{"formula": "2H-SiC(11-20)", "sg": "P63mc", "case": "6.2 Å layer with hydrogen surface passivation", "xc": "PET-OMAD-S (machine-learned potential)", "surface energy γ relative to the bulk crystal and gas-phase H2 [J/m2]": -0.025}
{"formula": "ε-InSe", "sg": "P-6m2", "case": "sheet, 3 layers", "xc": "r²SCAN+D3(BJ)", "ionization energy [eV]": 5.76}
{"formula": "In3GaTe4", "sg": "I422", "xc": "PBEsol", "average volume per atom [A^3/atom]": 29.4}
{"formula": "NaLiH2", "sg": "P4/mmm", "xc": "r2SCAN", "directional harmonic mean hole mass ⟨1/mh*⟩⁻¹ [m₀]": 0.735, "highest Gamma-point phonon wavenumber of the calculated cell [cm-1]": 1047, "formation energy referenced to the Fm-3m phases of NaH and LiH [meV atom⁻¹]": 58.42}
{"formula": "Fe2CoNi(1 1 0)", "sg": "P4/mmm", "case": "3.4 Å thick", "xc": "LDA", "work function Φ [eV]": 5.12}
{"formula": "VW4Ge3Si7", "sg": "Cm", "case": "Vac_W[0] (site 3 of 4), 30-atom simulation cell", "xc": "LDA", "remark": "doubtful: the average over energy may be far from the value at the Fermi level itself, and can even change the other way", "DOS near EF (about ±0.4 eV) [states/eV per atom]": 0.281}
{"formula": "beta-Y2Si2O7(1 1 0)", "sg": "C2/m", "case": "16.3 Å thick", "xc": "HSE06@PBE", "electron affinity [eV]": 1.75}
{"formula": "spinel Mg2GeO4", "case": "V_Ge[0], 28-atom simulation cell", "xc": "r2SCAN", "remark": "doubtful: the cell, or its vacuum, may be too small for this result", "mean radial displacement of the defect's first coordination shell (positive outward) [Å]": 0.303, "max. displacement of host atoms [Å]": 0.314}
{"formula": "Ba3SrMn4O12", "sg": "P-3m1", "xc": "PBE", "remark": "not the ground state", "effective mass of electrons [m₀]": 0.68}
{"formula": "CoNi3Si2", "sg": "Pmc21", "case": "Sb_Si (next to 4 Co and 6 Ni), sublattice concentration 1/8", "xc": "rSCAN", "DOS near EF (about ±0.4 eV) [states/eV per atom]": 0.480}
{"formula": "Cd3STe2(1 0 0)", "sg": "I-4m2", "case": "9.1 Å thick", "xc": "HSE06@PBE", "ionization energy [eV]": 5.82}
{"formula": "SnGe", "sg": "Fmmm", "case": "(100) surface, 11.0 Å film", "xc": "SevenNet-0 (machine-learned potential)", "surface energy σ [J/m2]": 0.23}
{"formula": "GeSb", "sg": "Fm-3m", "xc": "MS2", "DOS near EF (about ±0.2 eV) [states/eV per atom]": 0.483, "average Fermi velocity [10⁵ m/s]": 14.70}
{"formula": "Cs2HfF6", "sg": "P-3", "case": "V_F[0], 27-atom simulation cell", "xc": "revPBE", "net spin magnetic moment per cell [μB]": 1, "maximum local spin moment [μB]": 0.213}
{"formula": "Ca2Ti2O5S", "sg": "Amm2", "xc": "r²SCAN+rVV10", "effective mass of electrons [m₀]": 0.91}
{"formula": "Sc2VN3(10-10)", "sg": "P-3m1", "case": "10.7 Å thick", "xc": "r²SCAN+D3(BJ)", "DOS near EF (about ±0.2 eV) [states/eV per atom]": 0.379}
{"formula": "TlGaPAs", "sg": "R3m", "case": "neutral H interstitial, 28-atom cell, from the pure elements", "xc": "PET-OMAD-S (machine-learned potential)", "defect formation energy [eV]": 0.61}
{"formula": "BiSbTe3", "sg": "C2/m", "case": "sheet, 2 layers", "xc": "PBE+D3(BJ)", "cleavage energy Ecl [J/m2]": 0.46}
{"formula": "lautite (CuAsS)", "sg": "Pnma", "case": "(010) surface, 7.5 Å film", "xc": "MACE-MPA-0 (machine-learned potential)", "surface energy σ [J/m2]": 0.28}
{"formula": "ScInN2(1 1 0)", "sg": "P4/mmm", "case": "6.8 Å thick", "xc": "PBE0", "remark": "doubtful: the step to a band edge, which was taken from another method's bands, may not hold here", "calculated band gap [eV]": 1.39}
{"formula": "Mo4S3Te5", "case": "As_Te (site 2 of 5) in a sheet, x_As = 10%", "xc": "PBEsol", "separation of the outermost nuclei along the surface normal [Å]": 10.92, "mean distance between the dopant and its 3 nearest neighbours [Å]": 2.555, "change in the in-plane area per atom [%]": -0.672}
{"formula": "RuCoSi2", "sg": "P4/mmm", "case": "(110) surface, 8.2 Å film", "xc": "PBEsol", "DOS near EF (about ±0.2 eV) [states/eV per atom]": 0.421}
{"formula": "low cristobalite (SiO2)", "case": "(1 0 0) surface plane, 7.6 Å thick", "xc": "HSE06@PBE", "calculated lowest direct bandgap [eV]": 7.569, "expt.": "bulk SiO2 (P42/mnm): optical gap 8.75 eV (single crystal, 290 K, optical absorption threshold)"}
{"formula": "Zr2InC MAX phase", "sg": "P63/mmc", "xc": "PBEsol", "average volume per atom [A^3/atom]": 17.9}